Computed values

formula; symmetry; system; expt.; theory; remark; atomic volume [Å^3/atom]
wurtzite manganese monotelluride; P6₃mc, #186; -; MnTe (P63/mmc): volume = 25.20 Å³/atom (diffraction); PBEsol; not the ground state; 30.6
Mg3ZnO4; R-3m; -0.8% uniaxial strain along [1-100]; -; rigid-ion Morse (force field); -; 9.4
Tl3TeBr; C2/m; -; -; r²SCAN+rVV10; -; 35.4
AlAs (aluminium arsenide); -; (001) in-plane biaxial strain of -1.5%; unstrained AlAs (F-43m): volume = 22.67 Å³/atom (diffraction); LDA; -; 22.0
SrKTlO₂; C2/m, #12; -; -; MACE-MPA-0+D3(BJ) (machine-learned potential); -; 20.9
CsCl-type caesium hydride; Pm3̄m, #221; -; CsH (Fm-3m): volume = 32.40 Å³/atom (diffraction); AFQMC; -; 26.6
Cs₄TlI₄Cl; I4, #79; [100] axis strained uniaxially by -1.6%; -; PET-OMAD-S (machine-learned potential); -; 50.0
BeSnPAs; I2₁2₁2₁, #24; -; -; r²SCAN; -; 21.0
ThSi2-type YSi2; I41/amd; +1.5% biaxial strain in the (001) plane; unstrained YSi2 (P6/mmm): volume = 17.71 Å³/atom (diffraction); HSE06; -; 19.2
Sc₃AgGa₂; P4/mmm, #123; -; -; PBEsol; -; 18.6
PtCu₂; Fm3̄m, #225; -; -; TM; -; 15.5
CaAuLi; Cm, #8; -; -; OFR2; doubtful: the cell isn't fully relaxed; 21.5
ceria (ceric oxide); Fm3̄m, #225; [001] axis strained uniaxially by -0.75%; unstrained CeO2 (Fm-3m): volume = 13.20 Å³/atom (diffraction); SOGGA; -; 12.9
CsAg₃Se₂; P3̄m1, #164; -; CsAg3Se2 (C2/m): volume = 26.02 Å³/atom (diffraction); PBEsol; -; 32.2
Hf₂Ru; P4/mmm, #123; -; -; LDA; -; 17.5
In₂AlN₃; P3̄m1, #164; (0001) in-plane biaxial strain of +2.4%; -; PET-MAD-S 1.6 (machine-learned potential); -; 11.5
Mn₂IrB₂; Cmmm, #65; -; -; HSE06; -; 10.6
La₃AlS₆; P3m1, #156; -; -; HSE06; -; 24.5
BaMn₂Ge₂; I4/mmm, #139; -; -; PBEsol; -; 20.2
SnGe₂SiSe₈; P4̄, #81; -; -; MACE-MPA-0 (machine-learned potential); -; 29.7
Pb4CdHgS4Se2; P1; -; -; PBEsol; -; 25.8
BaCu2; P6/mmm; -; -; MS-B86bl; -; 24.9
MoPd4; I4/m; +2% biaxial strain in the (001) plane; -; r²SCAN; -; 15.0
AlPS₄ (aluminium thiophosphate); I4̄, #82; (001) in-plane biaxial strain of +1%; unstrained AlPS4 (P222): volume = 23.99 Å³/atom (diffraction); OFR2; -; 22.2
Hg4S3Te; P-4m2; -; -; vdW-DF2; -; 32.4
KBe₄As₃; P4/mmm, #123; -; -; PBEsol; -; 17.0
rock-salt TiC; Fm-3m; -; volume = 10.13 Å³/atom (diffraction); r²SCAN; -; 10.1
Pt₂Si (diplatinum silicide); Fm3̄m, #225; -; Pt2Si (I4/mmm): volume = 15.49 Å³/atom (diffraction); LDA; -; 15.1
KAlPH; P6₃mc, #186; -; -; r²SCAN; -; 20.2
BaSnF₆ (barium hexafluorostannate); R3̄m, #166; [112̄0] axis strained uniaxially by +1%; -; r²SCAN; -; 15.2
In₃AlSb₂As₂; C2, #5; -; -; r²SCAN; -; 30.1
MgCd₃S₃Se; P3m1, #156; at 4 GPa; -; SCAN; -; 23.9